Computed values

Formula  Symmetry  System  experiment  Functional  Remark  Result
K7TaAs4  Pmn2_1, #31  -  band gap = 1.8 eV  HSE06  -  theoretical widest gap near the Fermi level 1.861 eV; theoretical gap between filled and empty levels 1.861 eV
Y7Sc7TeSe13  R3, #146  -  -  optB88-vdW  -  density of states within about 0.4 eV of the Fermi level 0.581 states/eV per atom
Sc3RuPt2  P4/mmm  (110) surface, 4.6 Å film  -  PBEsol  -  work function 3.80 eV
CdHgSSe  Pmn2_1, #31  -  -  TPSS  doubtful: it includes the strain energy of another functional's geometry  formation energy -0.35 eV per atom
(100)-oriented Ge2Si surface  P2/m, #10  H-terminated 10.3 Å slab  -  r2SCAN  -  surface energy relative to the bulk and H2 molecules 0.425 J/m²
(110)-oriented TiNi2Cu surface  P4/mmm, #123  d_slab = 8.6 Å  -  HSE06  -  theoretical band gap 0.00 eV
(001)-oriented V2Pt surface  Fmmm, #69  d_slab = 11.7 Å  -  optB88-vdW  -  work function 4.59 eV
Pd4AgO8  C2/m, #12  -  -  MACE-MPA-0 (machine-learned potential)  -  volume 14.3 Å³ per atom
(10-10)-oriented MgY4Zn2Al surface  R-3m, #166  d_slab = 7.3 Å  -  HSEsol  -  theoretical band gap 0.00 eV
Mg8La  -  (110) film, about 14 Å thick ({100} on the underlying cubic axes)  -  HSE06  -  theoretical band gap 0.00 eV
Sc7NiI12  R-3, #148  I_Sc^{0} (6-fold site), vs. pure elements, 40 atoms/cell  -  r2SCAN  -  formation energy 2.34 eV
Al3BP3As  Pmm2, #25  -  -  evGW@r2SCAN  -  theoretical widest gap near the Fermi level 1.367 eV; theoretical gap between filled and empty levels 1.367 eV
HfZr3SiC2  Cmcm, #63  -  -  r2SCAN  -  mean distance from Hf to its 2 nearest neighbours 2.290 Å
(101)-oriented Y6In3O2 surface  I4/mmm, #139  d_slab = 13.7 Å  -  HSE06  doubtful: it includes the strain energy of another functional's geometry  surface energy 1.00 J/m²
MgGeP2 (magnesium germanium phosphide)  I-42d, #122  Rh_Ge, 1 out of 8  -  r2SCAN  -  lattice constant a 5.758 Å; lattice constant c 10.56 Å; mean distance from the doped site to its 4 nearest neighbours 2.265 Å; change in volume per atom -0.461 %
(101)-oriented BaAl2Te4 surface  P4/nbm, #125  d_slab = 10.5 Å  -  HSE06  -  surface energy 0.44 J/m²
(101)-oriented θ-Al2Cu surface  -  d_slab = 3.8 Å  -  r2SCAN  -  density of states within about 0.2 eV of the Fermi level 0.497 states/eV per atom
(100)-oriented In4GaAs2Sb3 surface  I-4m2, #119  d_slab = 4.4 Å  -  r2SCAN+D3(BJ)  doubtful: it includes the strain energy of another functional's geometry  surface energy 0.50 J/m²
Ni2InBi  P-6m2  neutral In-on-Bi antisite (site 1 of 2), 36-atom cell  -  PBEsol  -  density of states within about 0.4 eV of the Fermi level 0.644 states/eV per atom
SrRuIrO6  P312, #149  -  -  optB86b-vdW  -  largest spin moment on one atom 0.835 μB
Cr2Pd9Sb  P4/mmm, #123  Sb_Pd^{0} (site 1 of 4), simulation box of 24 atoms  -  HSE06  doubtful  net spin moment of the cell 15.14 μB
WMoSeTe3  -  V_Te^{0} (site 1 of 3) in a sheet, vs. pure elements, 36 atoms/cell  -  r2SCAN+rVV10+SOC  doubtful: it includes the strain energy of another functional's geometry  formation energy 2.57 eV
KIBr2  R-3m, #166  Cl_Br, 1 out of 14  -  r2SCAN+rVV10  doubtful: it includes the strain energy of another functional's geometry  substitution energy -0.22 eV
(010)-oriented La2PdNiCu surface  P2_1/m, #11  d_slab = 6.2 Å  -  r2SCAN  -  density of states within about 0.2 eV of the Fermi level 0.623 states/eV per atom